Cd3ZnIn2 (P4/mmm) was studied in HSE, where its computed band gap equals 0.0 eV. Within r²SCAN, ordered In0.6Al0.4P0.4As0.6 (R3m) (+1% (0001) biaxial strain) is found to have an energy relative to the unstrained cell of 2.248 meV/atom and a mean in-plane stress, positive in tension of 1.413 GPa. Within GGA-PBEsol, CaGeF6 (Fm-3m) is found to have a bulk modulus of 63 GPa. Sr2GeO4 (I4/mmm) (+2% biaxial strain in the (001) plane) was studied in r²SCAN, where its volume equals 13 Å³ per atom. Within GGA-PBEsol, Al3Ga2O8 (C2/m) (-1% (010) biaxial strain) is found to have a computed band gap of 0.0 eV. InPt2Sc (P4/mmm) was studied in SOGGA, where its elastic constant C13 equals 122.5 GPa, its elastic constant C33 equals 265.5 GPa, its elastic constant C44 equals 66.17 GPa and its Poisson's ratio (Hill average) equals 0.358. Within DFT-LDA, Na2ThBr3Cl3 (P31m) is found to have a formation energy of -2.0 eV per atom. Within HSE, ordered PbSe0.6Te0.4 (Immm) (pressurized to 1 GPa) is found to have a computed smallest direct gap of 0.732 eV. Within GGA-PBEsol, TaPO5 (P4/nmm) is found to have a formation energy of -2.6 eV per atom. Mn2Al3 (I4/mmm) was studied in N12, where its volume equals 12 Å³ per atom. ordered GeS0.5Se0.25Te0.25 (Cm) was studied in B3LYP, where its computed smallest direct gap equals 1.007 eV. Within r²SCAN, AgBSe2 (C2/m) is found to have a volume of 20 Å³ per atom. Within HSE, FeCuC5N6O (I4mm) (remark: doubtful: two programs disagree under PBEsol) is found to have a shortest distance from N to its first shell of neighbours of 1.112 Å. Within r²SCAN, SnTe3 (P4/mmm) is found to have a computed band gap of 0.0 eV. Within r²SCAN, ordered Sc0.5Al0.5N (P4/mmm) (-0.8% (001) biaxial strain) (remark: without LO-TO splitting) is found to have a highest zone-center phonon frequency of 649 cm⁻¹. ScRu2Ga (Fm-3m) was studied in PET-OMAD-S (machine-learned potential), where its volume equals 15 Å³ per atom. K3Lu3SeS5 (P31m) was studied in GGA-PBEsol, where its hole mass (harmonic mean over directions) equals 0.462 m_e, its shear modulus (Hill average) equals 27.82 GPa, its Young's modulus (Hill average) equals 69.50 GPa, its highest zone-centre vibration of the computed cell equals 270.5 cm⁻¹, its energy of mixing from KLuSe2 and KLuS2 in the P-3m1 structure equals 2.982 meV/atom and its Poisson's ratio (Hill average) equals 0.249. As measured, unstrained TaC (Fm-3m) has a volume of 11.04 Å³/atom (diffraction). Within DFT-LDA, rock-salt TaC (ε_[110] = +3%, uniaxial) is found to have a volume of 11 Å³ per atom. NiSi2 (Pnnm) was studied in HSE, where its density of states within about 0.2 eV of the Fermi level equals 0.227 states/eV per atom. Within r²SCAN, VGe2 (I4/mmm) ([001], [110] shear strain component = +3.6%) is found to have a density of states within about 0.2 eV of the Fermi level of 0.411 states/eV per atom, a mean Fermi velocity of 5.122 10⁵ m/s, an energy relative to the unstrained cell of 9.067 meV/atom and a shear stress of 5.533 GPa. Within rMS-RPBEl, CoPtHf4 (P4/mmm) is found to have a volume of 18 Å³ per atom. Within PET-MAD-S 1.6 (machine-learned potential), Y3Sc5N8 (R-3m) is found to have a volume of 13 Å³ per atom. ZrMgBaSe4 (P4/nbm) was studied in r²SCAN, where its density equals 4.138 g/cm³, its mean distance to the nearest neighbour equals 2.681 Å, its lattice constant a equals 8.280 Å, its lattice constant c equals 6.658 Å and its mean distance from the Zr site to its 4 nearest neighbours equals 2.535 Å. Within GGA-PBEsol, TaPt (P4/nmm) is found to have a bulk modulus of 254 GPa.